At the DFT-PBEsol level, ordered Zn$_{0.5}$Cd$_{0.5}$Se (P$\bar{4}$m2) shows an atomic volume of 25.2 Å^3/atom.

According to BLYP, ZrRuN (P4/nmm) has an E$_{form}$ of -0.99 eV atom⁻¹.

At the DFT-PBEsol level, In5AlN5As (P3m1) shows a DOS within ~0.4 eV of E$_{F}$ of 0.141 states/eV per atom, a G$_{Hill}$ of 33.62 GPa, a VRH Young's modulus of 91.96 GPa, a single-crystal elastic constant C11 of 177.2 GPa, a single-crystal elastic constant C12 of 84.43 GPa and a single-crystal elastic constant C13 of 76.58 GPa.

At the MACE-MPA-0+D3(BJ) (machine-learned potential) level, Bi$_{4}$Te$_{3}$ (R$\bar{3}$m) shows an atomic volume of 34.3 Å^3/atom.

According to r2SCAN+rVV10, r-BN (under biaxial strain of +1% in the (0001) plane) (remark: without LO-TO splitting) has a highest Γ-point phonon frequency of 1309 1/cm. Measurements on unstrained BN (rhombohedral, ABC stacking, R3m) find a highest zone-centre phonon of 1366 cm⁻¹ (powder, Raman spectroscopy).

According to DFT-PBEsol, NbAgCu4 (F-43m) has a softest optical mode frequency at q = 0 (negative if unstable) of 102.7 1/cm.

According to DD-RSH-CAM, LiAgAl$_{2}$Te$_{4}$ (I$\bar{4}$2m) has a calculated energy band gap of 2.28 eV.

At the DD-PBE0 level, theta-Al2O3 (C2/m) (+2.4% uniaxial strain along [100], other dimensions held) shows a calculated energy band gap of 7.77 eV. When unstrained Al2O3 (θ, C2/m) is measured, the band gap is 7.4 eV.